First-principles data

formula	space group	case	method	remark	result	experimental value
MgY2Co2	Immm	at 1.5 GPa	LDA	-	density of states N(E) averaged over approximately EF ± 0.2 eV 0.592 states/eV per atom	-
YNiSi	P4/nmm	-	r2SCAN	-	phonon resistivity ρph perpendicular to c at T = 300 K 67.45 μΩ cm; phonon-limited electrical resistivity ρc at 300 K 101.8 μΩ cm; λ 0.663; electron mean free path at 300 K 2.578 nm	-
CrB-type MnB	-	-	SCAN+rVV10	-	cell volume per atom 8 Å3/atom	MnB (Pnma): volume 8.58 Å³/atom (diffraction)
A15 V₃Ir	-	+1.5% uniaxial strain along [001]	r2SCAN	without LO-TO splitting	ω_max(Γ) 343 1/cm	-
TaCo₂B₄	Immm, No. 71	-	r2SCAN	-	electrical resistivity at 300 K 8 μΩ cm	-
Ag₂CuIn	P4/mmm, No. 123	-	r2SCAN	-	formation energy from the elements 0.0 eV/atom	-
Hf₂NbC₂N	I4mm, No. 107	on the lattice of Hf2ZrC2N	AM05	-	density of states N(E) averaged over approximately EF ± 0.2 eV 0.303 states/eV per atom	-
ordered AlAs₀.₈Sb₀.₂	R3m, No. 160	-	HISS	-	theoretical Eg (direct) 1.980 eV	-
Ba₂CaPbS₄	P2/m, No. 10	-	r2SCAN	-	frequency of the lowest Γ-point optical mode (negative values denote imaginary frequencies) 42.41 1/cm; relative permittivity εr (electronic contribution, averaged over directions) 5.566; long-wavelength refractive index n∞ averaged over polarisation directions 2.359	-
ordered Mg₀.₅Hg₀.₅Se	Pmn2₁, No. 31	-	r2SCAN	-	formation energy from the elements -0.8 eV/atom	-
Ba₃Ga₃Ge₂SbO₁₄	P321, No. 150	-	SG4	doubtful	reciprocal of the direction-averaged inverse hole effective mass 4.989 m_e	-
P2Te5	Fdd2	-	LDA	-	frequency of the lowest Γ-point optical mode (negative values denote imaginary frequencies) -31.78 1/cm	-
B11 TiAg	P4/nmm	+2.4% shear strain between [100] and [001]	HSE06	-	density of states N(E) averaged over approximately EF ± 0.2 eV 0.306 states/eV per atom; ⟨vF⟩ 4.261 10⁵ m/s; total energy per atom referenced to zero strain 1.850 meV atom⁻¹; shear stress τ 1.397 GPa	-
FeCoS₂	P4̄m2, No. 115	on the lattice of MnCoS2	rev-vdW-DF2	-	theoretical band gap 0.0 eV	-
W₂SiC	Imm2, No. 44	-	HSE06	-	density of states N(E) averaged over approximately EF ± 0.2 eV 0.189 states/eV per atom; ⟨vF⟩ 5.453 10⁵ m/s	-
In₄Ga₃Sb₇	R3m, No. 160	-	PBEsol	-	elastic modulus C44 20.95 GPa; VRH Poisson's ratio 0.285; empirical-model Hv 3.448 GPa; isotropic aggregate VP 3.672 km s⁻¹; transverse elastic wave velocity in the polycrystal 2.014 km s⁻¹; ΘD (elastic) 210.5 K	-
SrPtO3	Cmcm	-	GAM	-	cell volume per atom 13 Å3/atom	-
Cd₄SbAsBr₂	I4̄, No. 82	-	r2SCAN	-	electron effective mass 0.11 m_e	-
In₇P₂Sb₅	R3m, No. 160	-	PBEsol+D3(BJ)	doubtful: it includes the strain energy of another functional's geometry	formation energy from the elements 0.0 eV/atom	-
RbK₂H₂F	I4/mmm, No. 139	+0.75% biaxial strain in the (001) plane	HSE06	-	theoretical Eg (direct) 4.933 eV	-
BiNbO₄	Cmc2₁, No. 36	-	PBEsol	without LO-TO splitting	ω_max(Γ) 857 1/cm	BiNbO4 (Pnna): highest zone-centre phonon 894 cm⁻¹ (powder, Raman scattering at room temperature)
In₃SbSe₂	I4/mmm, No. 139	-	PBEsol	-	elastic modulus C33 132.0 GPa; elastic modulus C44 18.47 GPa; VRH Poisson's ratio 0.307; isotropic aggregate VP 3.684 km s⁻¹; transverse elastic wave velocity in the polycrystal 1.943 km s⁻¹; ΘD (elastic) 219.9 K	-
Cs3AgF6	P-1	at 4 GPa	HSE12	doubtful: the cells may be in different spin or electronic states, so their differences needn't come from the stated change	theoretical Eg (direct) 2.947 eV	-
GeSi6C	P3m1	-	LDA	-	formation energy from the elements 0.3 eV/atom	-
HfNi	P4/nmm	-	r2SCAN	-	cell volume per atom 16 Å3/atom	-
LiYTeSe	R3m, No. 160	-	LDA	-	frequency of the lowest Γ-point optical mode (negative values denote imaginary frequencies) 106.4 1/cm; relative permittivity εr (electronic contribution, averaged over directions) 8.700; long-wavelength refractive index n∞ averaged over polarisation directions 2.950; birefringence (ne − no) -0.328	-
AuCoP	P4/nmm, No. 129	-	r2SCAN	-	formation energy from the elements -0.1 eV/atom	-
BaCdOTe	P6₃mc, No. 186	-	PET-OMAD-S+D3(BJ) (machine-learned potential)	without LO-TO splitting	ω_max(Γ) 499 1/cm	-
Ta₄V₂N₃	C2/m, No. 12	-	r2SCAN	-	average distance between Ta and its 3 nearest neighbours 2.132 Å; average distance between V and its 3 nearest neighbours 2.050 Å	-
Sr3Sc2O5S	P4/mmm	+0.75% biaxial strain in the (001) plane	r2SCAN	-	lattice parameter along the a axis 4.099 Å; c lattice constant 10.72 Å; density 4.283 g/cm^3; mean nearest-neighbour (NN) spacing 2.316 Å; minimum distance from S to its nearest neighbors 3.343 Å; maximum distance from S to its first-shell neighbors 4.099 Å	-
Cs₂LiTlCl₆	Fm3̄m, No. 225	+0.5% biaxial strain in the (001) plane	HISS	-	theoretical Eg (direct) 3.410 eV	-
Sc₂MoAl₂Ga	C2/m, No. 12	+3.6% shear strain between [010] and [100]	LDA	-	density of states N(E) averaged over approximately EF ± 0.2 eV 0.757 states/eV per atom; total energy per atom referenced to zero strain 5.993 meV atom⁻¹; shear stress τ 3.170 GPa	-